First-principles data

crystal, symmetry, experiment, functional, volume [Å3/atom]
fct iron platinum, -, volume = 13.80 Å³/atom (diffraction), RPBE, 14
LaAu, "Pnma, No. 62", -, HSE06+D3, 26
Eu, Im-3m, -, PBE, 42
cesium lithium sulfate, "Pnma, No. 62", volume = 16.19 Å³/atom (diffraction), revPBE+D3, 17
Pb3O4, P42/mbc, "volume = 18.20 Å³/atom (293 K, diffraction)", vdW-DF2, 21
Mg4Nb2O9, P-3c1, volume = 10.79 Å³/atom (diffraction), r2SCAN+rVV10, 11
1T-zirconium disulfide, "P-3m1, No. 164", -, vdW-DF3-opt2, 22
Tl4Ta2S11, "P-1, No. 2", volume = 25.74 Å³/atom (diffraction), HSEsol, 26
CaC2-type LuC2, I4/mmm, -, "PET-OMat (a learned potential that was trained on PBE), at its own relaxed structure and not DFT's", 13
magnesium thiogallate, "C2/c, No. 15", volume = 20.81 Å³/atom (diffraction), PBE0, 21
C15 HoIr2, -, volume = 17.60 Å³/atom (diffraction), PBE+D3, 18
tetragonal LaC2, I4/mmm, volume = 16.95 Å³/atom (diffraction), PBE0, 17
FeB-type titanium monosilicide, "Pnma, No. 62", -, vdW-DF-cx, 15
platinum, "Fm-3m, No. 225", volume = 15.08 Å³/atom (diffraction), revTPSS, 15
La4310, "Cmce, No. 64", volume = 12.16 Å³/atom (diffraction), r2SCAN+D4, 12
L21 Fe2MnSi, -, volume = 10.92 Å³/atom (diffraction), r2SCANh, 12